First-principles data

rhombohedral intermetallic Ta3Co8Al (R3m), external pressure of 5 GPa by PW91 -> density of states N(E) averaged over approximately EF ± 0.4 eV 1.325 states/eV per atom
cubic ordered TiHg0.5Cd0.5 (Fm-3m) by DFT-PBE -> density ρ 8.978 g/cc, mean nearest-neighbor separation 2.906 Å, lattice parameter a 6.712 Å, ⟨dNN⟩ (Ti site, 8-fold coordination) 2.906 Å
orthorhombic ordered In0.5Al0.5N (Pmc2_1), +2.4% equibiaxial strain in (001), other strain components zero by DFT-PBE (remark: without LO-TO splitting) -> highest optical phonon frequency at Γ 658 cm-1
rhombohedral KLiO8I2 (R-3m) by GLLB-SC (remark: doubtful) -> hole conductivity effective mass (directional harmonic mean) 3.382 m₀
La2MnTiS6 (Fm-3m) by DFT-PBE -> density of states N(E) averaged over approximately EF ± 0.2 eV 0.374 states/eV per atom, spin polarization P close to the Fermi level -6.51 %, largest local spin magnetic moment μ_spin 3.006 Bohr magnetons
MgCd2ZnO4 (P3m1) by SevenNet-0+D3(BJ) (machine-learned potential) -> G_Hill 25.38 GPa, aggregate Young's modulus Y (VRH) 70.63 GPa, single-crystal elastic constant C11 136.8 GPa, single-crystal elastic constant C12 86.47 GPa, single-crystal elastic constant C13 88.57 GPa, single-crystal elastic constant C33 183.0 GPa
trigonal TiMoSe2Te2 (P3m1) by rev-vdW-DF2 -> heat of formation -0.62 eV per atom
NiPdRh4S8 (F-43m), at 1.5 GPa by MACE-MPA-0 (machine-learned potential) -> V/N 16.8 Å^3/atom
tetragonal strontium aluminum niobium oxide (Sr2AlNbO6) (P4/mmm), -0.8% (001) biaxial strain by DFT (LDA) -> ΔE vs. the undeformed cell 2.108 meV per atom, ⟨σ∥⟩ (tension positive) -3.516 GPa
cubic ordered Sn0.125Si0.875 (P-43m), +0.5% (001) biaxial strain by GFN1-xTB (tight binding) (remark: without LO-TO splitting) -> highest optical phonon frequency at Γ 437 cm-1
rock-salt ScN (Fm-3m) by PET-OMAD-S (machine-learned potential) (remark: without LO-TO splitting) -> highest optical phonon frequency at Γ 340 cm-1 [measured: ScN (Fm-3m): highest zone-centre phonon 340.7 cm⁻¹ (film, spectroscopic ellipsometry)]
trigonal indium gallium antimonide (In2GaSb3) (P3m1) by PET-MAD-S 1.6 (machine-learned potential) -> lowest optical-branch frequency at the BZ center (negative for an imaginary mode) 35.51 cm-1
L11 PtCu, external pressure of 9 GPa by DFT-PBEsol -> ρ0λ within the basal plane 6.403 10⁻¹⁶ Ω m², ρ0λ along c 14.02 10⁻¹⁶ Ω m²
BaSmNi2O5 (P4/mmm) by DFT (r2SCAN) (remark: 4f levels left out) -> calculated gap between occupied and unoccupied bands at the sampled k-points (may overestimate the band gap, reported as 0 below 0.1 eV) 0.00 eV
ScTaO4 (Cmmm), -1.2% biaxial strain in the (001) plane by DFT-PBE -> calculated minimum direct band gap 2.579 eV
Rb6BiAs (P4/mmm), at 4.5 GPa by HSE06+D3(BJ) -> calculated minimum direct band gap 1.402 eV
MgBe2N2 (P-3m1) by HSE06@PBE -> calculated VBM–CBM gap 5.44 eV
orthorhombic tantalum indium boride (TaInB4) (Pmmm) by DFT-PBE -> electronic density of states at the Fermi level N(EF) 0.254 states/eV per atom, G_Hill 83.82 GPa, aggregate Young's modulus Y (VRH) 220.2 GPa
Sc2GaB3N6 (Cm) by PET-MAD-S 1.6+D3(BJ) (machine-learned potential) -> heat of formation -1.00 eV per atom
Ga (Cmce), +1% biaxial strain in the (100) plane by LAK -> average vF 8.443 10⁵ m/s
tetragonal hafnium vanadium oxide (HfVO4) (P-4m2) by PBEsol+U -> largest local spin magnetic moment μ_spin 1.083 Bohr magnetons
zinc blende Si0.5Ge0.5 by AM05 -> heat of formation 0.03 eV per atom
cubic intermetallic RuCoNiAl (F-43m) by DFT-PBE -> density of states N(E) averaged over approximately EF ± 0.2 eV 0.996 states/eV per atom, average vF 1.870 10⁵ m/s, spin polarization P close to the Fermi level 10.04 %, largest local spin magnetic moment μ_spin 1.131 Bohr magnetons
cubic CsHgCl3 (Pm-3m), +1.5% uniaxial strain along [110] by DFT-PBE -> V/N 31.7 Å^3/atom [measured: unstrained CsHgCl3 (Pm-3m): volume 32.20 Å³/atom (diffraction)]
In2Ga2S3Se (P3m1) by PET-MAD-S 1.6+D3(BJ) (machine-learned potential) -> V/N 24.5 Å^3/atom
trigonal ordered Cd0.875Zn0.125Te (P3m1) by PBE+D3(BJ) (remark: doubtful: it includes the strain energy of another functional's geometry) -> heat of formation -0.46 eV per atom
rhombohedral magnesium hafnium antimonide (MgHfSb2) (R-3m) by PET-OMAD-S (machine-learned potential) -> G_Hill 20.64 GPa, aggregate Young's modulus Y (VRH) 55.86 GPa, single-crystal elastic constant C11 93.45 GPa, single-crystal elastic constant C12 37.44 GPa, single-crystal elastic constant C13 56.72 GPa, single-crystal elastic constant C33 81.36 GPa
tetragonal FeTi2CSn (P4/mmm), using the FeMn2CSn cell parameters by DFT-PBE -> net spin moment 0.16 μB/atom
orthorhombic barium calcium zirconium oxide (BaCaZr2O6) (Amm2) by DFT-PBEsol (remark: doubtful) -> hole conductivity effective mass (directional harmonic mean) 1.846 m₀
trigonal In5BN6 (P31m) by DFT (r2SCAN) -> electron effective mass 0.07 m₀
orthorhombic YCoO2S (Pmm2), external pressure of 4.5 GPa by rev-vdW-DF2 -> lattice parameter a 3.762 Å, b 4.073 Å, unit-cell parameter c 4.050 Å, density ρ 5.670 g/cc, mean nearest-neighbor separation 2.042 Å, ⟨dNN⟩ (Y site, 8-fold coordination) 2.667 Å
rhombohedral ordered AlTe0.5Se0.5 (R3m) by PBE+D3(BJ) -> lowest optical-branch frequency at the BZ center (negative for an imaginary mode) 54.26 cm-1